DFT results

Within MACE-MPA-0 (machine-learned potential), monoclinic MgCdZn2O4 (Cm) is found to have a G_H of 30.61 GPa, a Young's modulus E in the Hill approximation of 83.80 GPa, a Hill-averaged Poisson ratio of 0.369, a polycrystalline longitudinal sound velocity of 5.356 km/s, a polycrystalline transverse sound velocity of 2.441 km/s and an elastic-constant Debye temperature T_D of 344.9 K. rhombohedral Sn2SSe (R-3m) was studied in DFT-PBE, where its G_H equals 29.75 GPa, its Young's modulus E in the Hill approximation equals 74.73 GPa, its C11 equals 88.73 GPa, its C12 equals 26.66 GPa, its C13 equals 38.08 GPa and its C33 equals 75.96 GPa. tetragonal La2FeAlO6 (P4/mmm) was studied in PET-OMat-S (machine-learned potential), where its G_H equals 108.9 GPa, its Young's modulus E in the Hill approximation equals 254.4 GPa, its C11 equals 253.9 GPa, its C12 equals 65.22 GPa, its C13 equals 60.65 GPa and its C33 equals 270.5 GPa. Within GFN1-xTB (tight binding), trigonal In5GaN6 (P31m) is found to have a G_H of 31.82 GPa, a Young's modulus E in the Hill approximation of 84.31 GPa, a C11 of 126.2 GPa, a C12 of 58.64 GPa, a C13 of 52.58 GPa and a C33 of 142.8 GPa. SnPtS2Se2 (Imm2) was studied in DFT-PBE, where its G_H equals 24.05 GPa, its Young's modulus E in the Hill approximation equals 59.62 GPa, its Hill-averaged Poisson ratio equals 0.239, its polycrystalline longitudinal sound velocity equals 3.420 km/s and its polycrystalline transverse sound velocity equals 2.002 km/s. Within DFT-r2SCAN, tetragonal Mg5ZnS6 (P4/mmm) is found to have a G_H of 56.62 GPa, a Young's modulus E in the Hill approximation of 138.1 GPa, a C11 of 159.6 GPa, a C12 of 37.97 GPa and a C13 of 48.13 GPa. tetragonal Pb2TiNbO6 (P4/mmm) was studied in PET-OMat-S (machine-learned potential), where its G_H equals 74.81 GPa, its Young's modulus E in the Hill approximation equals 196.1 GPa, its C11 equals 301.9 GPa, its C12 equals 109.5 GPa, its C13 equals 110.2 GPa and its C33 equals 291.5 GPa. Within MACE-MPA-0 (machine-learned potential), HgCuTa2O6 (R32) is found to have a G_H of 50.48 GPa, a Young's modulus E in the Hill approximation of 134.7 GPa, a C11 of 204.9 GPa, a C12 of 74.24 GPa, a C13 of 109.2 GPa and a C33 of 238.8 GPa. tetragonal VTiCN (P4/mmm) was studied in GFN1-xTB (tight binding), where its G_H equals 113.9 GPa, its Young's modulus E in the Hill approximation equals 294.3 GPa, its C11 equals 374.9 GPa, its C12 equals 200.3 GPa, its C13 equals 136.0 GPa and its C33 equals 429.1 GPa. Within DFT-r2SCAN, greenockite (CdS) is found to have a G_H of 16.79 GPa, a Young's modulus E in the Hill approximation of 46.14 GPa, a C11 of 84.65 GPa, a C12 of 52.53 GPa and a C13 of 45.07 GPa. Experiment gives it a shear modulus of 15 GPa (hexagonal, polycrystal, 293 K), a Young's modulus of 42 GPa, a C11 of 90.7 GPa, a C12 of 54.6 GPa (hexagonal, single crystal, 298 K) and a C13 of 46.2 GPa (hexagonal, single crystal, constant electric field). Mg3ZnO4 (P4/mmm) was studied in optB88-vdW, where its G_H equals 110.5 GPa, its Young's modulus E in the Hill approximation equals 267.3 GPa, its relative energy vs. the R-3m polymorph equals -2.77 meV atom⁻¹, its Hill-averaged Poisson ratio equals 0.209 and its polycrystalline longitudinal sound velocity equals 8.351 km/s. Within optB88-vdW, AuBr (P42/ncm) is found to have a G_H of 8.27 GPa, a Young's modulus E in the Hill approximation of 21.88 GPa, a C11 of 30.98 GPa, a C12 of 20.96 GPa and a C13 of 15.25 GPa.